{"compound": "cubic VW", "space_group": "Pm-3m, No. 221", "method": "r2SCAN", "remark": "doubtful: it includes the strain energy of another functional's geometry", "E_form [eV/atom]": -0.07}
{"compound": "trigonal ordered Hg0.25Zn0.75S", "space_group": "P3m1, No. 156", "system": "under biaxial strain of -0.75% in the (0001) plane", "method": "PBE", "remark": "doubtful", "one-third of the trace of the high-frequency dielectric tensor": 6.938, "polarization-averaged long-wavelength refractive index": 2.634}
{"compound": "MnFeNi6", "space_group": "P4/mmm", "system": "+0.5% biaxial strain in the (001) plane", "method": "SCAN", "magnetic moment [μB per atom]": 1.36}
{"compound": "CoPd", "space_group": "Pm-3m", "method": "PBEsol", "magnetic moment [μB per atom]": 1.13, "experiment": "CoPd (alloy, Fm-3m): saturation moment per atom = 1.165 μB (magnetic induction)"}
{"compound": "monoclinic KO3Cl", "system": "applied [100]–[010] shear of +1.5%", "method": "r²SCAN0", "computed minimum direct band gap [eV]": 8.243, "experiment": "unstrained KO3Cl (P21/m): band gap = 8.0 eV (reflection and photoemission yield spectra)"}
{"compound": "Pb2SSe", "space_group": "P4/mmm", "system": "-2% uniaxial strain along [001]", "method": "PBEsol", "average volume per atom [Å^3/atom]": 26.7}
{"compound": "monoclinic TiGeN2O", "space_group": "Cc, No. 9", "method": "GW (G₀W₀@PBE)", "computed energy gap [eV]": 4.35}
{"compound": "tetragonal GeAs2S2Te2", "space_group": "I-4m2, No. 119", "system": "keeping the GeSb2S2Te2 lattice", "method": "PBE", "DOS near EF (about ±0.2 eV) [states/eV per atom]": 0.569}
{"compound": "triclinic Cs4H4Se3SO16", "space_group": "P1, No. 1", "system": "applied [100]–[010] shear of +2.25%", "method": "MACE-MPA-0 (machine-learned potential)", "strain energy Es [meV atom⁻¹]": 0.138, "shear stress τ [GPa]": 0.103}
{"compound": "hexagonal SnWS4", "space_group": "P-6m2, No. 187", "method": "PET-OMat-S (machine-learned potential)", "remark": "doubtful: it includes the strain energy of another functional's geometry", "E_form [eV/atom]": -0.33}
{"compound": "tetragonal CoNi3Ge8", "space_group": "P4/mmm, No. 123", "method": "PBE", "DOS near EF (about ±0.4 eV) [states/eV per atom]": 0.361}
{"compound": "tetragonal Mn6CuAlC2", "space_group": "P4/mmm, No. 123", "method": "r2SCAN", "computed energy gap [eV]": 0.00}